First-principles data

rigid-ion Morse (force field) run on Mg4O8SnTi in F-43m, No. 216, under +1.5% shear between [110] and [001] finished: strain energy = 0.702 meV/atom, stress in shear = 1.340 GPa
GGA-PBE run on Mg2S5Sn2Sr in I4/mmm, No. 139 finished: formation energy from the elements = -1.09 eV per atom
GGA-PBEsol run on Pt2Pd2GeSi3 in Pm, +1.5% uniaxial strain along [001] finished: density of states within about 0.4 eV of the Fermi energy = 0.268 states/eV per atom, strain energy = 1.677 meV/atom, σ (uniaxial, tension positive) = 2.391 GPa
GGA-PBE run on GaIn7 in Cmmm, No. 65, +1.5% strain applied along the [100] axis finished: lattice constant a = 6.568 Å, cell length b = 9.827 Å, cell length c = 6.559 Å, mass density = 6.852 g/cm^3, average nearest-neighbor distance = 3.249 Å, distance from indium to the closest atom in its first coordination shell = 3.219 Å
rev-vdW-DF2 run on AlBPSb in R3m, No. 160 finished: volume = 18.6 A^3/atom
revPBE run on thiogallate-type Al2CdS4, ε_biax = +2% in the (110) plane finished: strain energy = 4.605 meV/atom, average in-plane stress (σxx + σyy)/2 (tensile > 0) = 1.516 GPa
MACE-MPA-0 (machine-learned potential) run on CoPdMn in I4mm (remark: not the ground state; doubtful: it relaxed to a cell whose proportions differ from the given one's by over 8%; without LO-TO splitting) finished: highest phonon wavenumber at q = 0 (without LO–TO splitting) = 205 1/cm
rVV10 run on CdSn5S6 in Pm, -0.75% biaxial strain in the (010) plane finished: volume = 24.8 A^3/atom
GGA-PBEsol run on Ca4HfN4 in P-1, No. 2, ε_biax = -2% in the (100) plane (remark: doubtful) finished: directionally averaged hole effective mass (harmonic mean) = 1.917 m0
GGA-PBEsol run on Ba2NbO6Sc in Pmm2, No. 25 finished: formation energy from the elements = -3.19 eV per atom
GGA-PBEsol run on CaCd2P2 in P-3m1, No. 164, pressure: 1.5 GPa finished: calculated smallest valence-to-conduction band gap at the same k-point = 0.962 eV; vs experimental value: CaCd2P2 (P-3m1) at ambient pressure: band gap 1.58 eV (powder, photoluminescence)
PET-OMat-S (machine-learned potential) run on CoNi4Pt3Si8 in Pm, No. 6 finished: bulk modulus B0 = 171 GPa
r²SCAN run on RuNiSi4 in R-3m (remark: doubtful: it includes the strain energy of another functional's geometry) finished: formation energy from the elements = -0.33 eV per atom
PW91 run on zinc blende NV (remark: not the ground state) finished: magnetic moment per atom = 0.51 μ_B/atom
PW91 run on antifluorite Mg2Pb, -3% strain applied along the [001] axis finished: density of states within about 0.2 eV of the Fermi energy = 0.095 states/eV per atom, strain energy = 3.568 meV/atom, σ (uniaxial, tension positive) = -1.384 GPa
GFN1-xTB (tight binding) run on As2Ga4InP3 in R3m, No. 160 finished: volume = 23.4 A^3/atom